Computed values

At the HSE06 level, LaAc3Fe4O12 (P42/nmc, tetragonal) shows a net spin moment of 0.00 μ_B/atom.
According to r²SCAN, ScPtSi (Pnma, orthorhombic) has a cell volume per atom of 16.6 Å3/atom.
At the r²SCAN+rVV10 level, Rb2CoCrS4 (C2/m) shows a maximum local moment m_max of 1.85 Bohr magnetons, a magnetic polarization J of 0.00 T and an energy of the lowest non-ferromagnetic order relative to the ferromagnetic state of -148 meV per magnetic atom.
According to GGA-PBE, NaMgP (P4/nmm) has a cell volume per atom of 21.6 Å3/atom.
At the r²SCAN level, Sb2Te2O11 (C2/c, monoclinic) shows a net spin moment of 0.00 μ_B/atom.
At the HSE06 level, BaCu2SnS4 (Ama2) shows a theoretical minimum direct band gap of 2.03 eV. As measured, BaCu2SnS4 (trigonal, P31) has a band gap of 1.96 eV.
At the r²SCAN level, SrOsO2N (P2/m, monoclinic) shows a cell volume per atom of 12.2 Å3/atom.
According to r²SCAN+rVV10, TlReO4 (C2/m, monoclinic) has a net spin moment of 0.00 μ_B/atom.
At the r²SCAN+U level, Co2Fe3VO8 (C2/m) shows a net spin moment of 0.21 μ_B/atom.
At the r²SCAN+rVV10 level, KH4Cl5 (P4/nmm, tetragonal) shows a net spin moment of 0.00 μ_B/atom.
According to r²SCAN+rVV10, Sn2SbSe2I3 (C2/m, monoclinic) has a net spin moment of 0.00 μ_B/atom.
At the r²SCAN+rVV10 level, NaScSe2 (R-3m) shows a theoretical minimum direct band gap of 2.29 eV.
At the HSEsol level, ordered Cs0.5Rb0.5SnI3 (Fm-3m, cubic) shows a cell volume per atom of 46.6 Å3/atom.
According to r²SCAN+rVV10, Si4C12ClF15 (P1, triclinic) has a theoretical minimum direct band gap of 0.12 eV.
At the r²SCAN level, Na4Ir5Pd3B8 (P2, monoclinic) shows a formation energy from the elements of -0.34 eV/atom.
At the PBEsol+DMFT at 600 K with a fixed double counting, paramagnetic level, VReFe2 (F-43m, cubic) (double counting: fixed, kelvin: 600) shows a DMFT-calculated electronic gap of the paramagnet of 0.0 eV, a maximum single-axis long-lived local moment of the paramagnetic phase from DMFT of 1.6 Bohr magnetons and a largest DMFT instantaneous on-site magnetic moment (z component) of 2.26 Bohr magnetons.
At the HSE06 level, K3CrF6 (Fm-3m, cubic) shows a decrease in HSE06 Eg on switching to the FM configuration of 0.03 eV and a FM-state bandgap (HSE06) of 6.06 eV.
At the a learned potential, which relaxed it where DFT didn't level, Tl7Sb6S13 (R-3) shows a MLFF-relaxed volume of 25.05 Å3/atom, a formation energy (MLIP relaxation, no DFT) of -0.329 eV/atom and an energy above hull (E_hull) from relaxation with only a machine learning interatomic potential of 32 meV atom⁻¹.
According to GGA-PBE, CsAlO2 (P63mc) has a formation energy from the elements of -2.43 eV/atom.
At the GGA-PBE level, BaRh2B2 (I4/mmm, tetragonal) shows a mass per unit volume of 6.86 g/cm³, an energy above the lowest-energy combination of other phases of -43 meV atom⁻¹, a cohesion energy of 5.66 eV/atom and a density of states at the Fermi level of 0.23 per eV per atom.
At the r²SCAN level, KMoS2 (P-1) (no spin) shows a cell volume per atom of 19.7 Å3/atom.
At the r²SCAN+rVV10 level, Na6MgSe4 (P63mc, hexagonal) shows a theoretical minimum direct band gap of 2.60 eV.
At the r²SCAN level, karrooite (MgTi2O5) (Cmcm) shows a cell volume per atom of 11.3 Å3/atom. In experiments on it, the volume is 11.37 Å³/atom (diffraction).
At the r²SCAN level, Gd2LuNi3Pb3 (Amm2, orthorhombic) shows a mass per unit volume of 11.46 g/cm³, an energy above the lowest-energy combination of other phases of 48 meV atom⁻¹, a cohesion energy of 4.31 eV/atom and a density of states at the Fermi level of 0.44 per eV per atom.
At the r²SCAN+rVV10 level, ordered Rb0.5K0.5CaP (P4/nmm, tetragonal) shows a formation energy from the elements of -0.97 eV/atom.
At the r²SCAN+D3 level, MgVO4H2 (P2/c, monoclinic) shows a cell volume per atom of 7.8 Å3/atom.
According to r²SCAN, LuTaO4 (I41/amd, tetragonal) has a mass per unit volume of 8.26 g/cm³, an energy above the lowest-energy combination of other phases of 156 meV atom⁻¹ and a cohesion energy of 7.31 eV/atom. Experiment gives LuTaO4 (phase not stated) a density of 9.75 g/cm³.
At the r²SCAN level, Zr2V3Al (P63/mmc, hexagonal) shows a maximum local moment m_max of 1.46 Bohr magnetons, a magnetic polarization J of 0.10 T, a magnitude of the spin polarization at the Fermi level of 7 % and an energy of the lowest non-ferromagnetic order relative to the ferromagnetic state of -9 meV per magnetic atom.
At the r²SCAN level, MgBe2H6 (C2, monoclinic) shows a cell volume per atom of 9.4 Å3/atom.
At the r²SCAN level, ordered Zr0.5Ti0.5Cu (P4mm, tetragonal) shows a cell volume per atom of 15.7 Å3/atom.
According to r²SCAN+D4, (SBrF2)(AsF6) (P21, monoclinic) has a formation energy from the elements of -1.86 eV/atom.
According to r²SCAN+DMFT on the frontier bands at 600 K, paramagnetic, Rb2TcOF4 (Cmcm) (bands: r2scan, kelvin: 600) has a paramagnetic gap from DMFT on the frontier bands of 4.6 eV, a long-lived local moment along one axis from paramagnetic DMFT on the frontier bands of 3 Bohr magnetons and an instantaneous on-site magnetic moment along a single axis from dynamical mean-field theory applied to the frontier bands of 2.97 Bohr magnetons.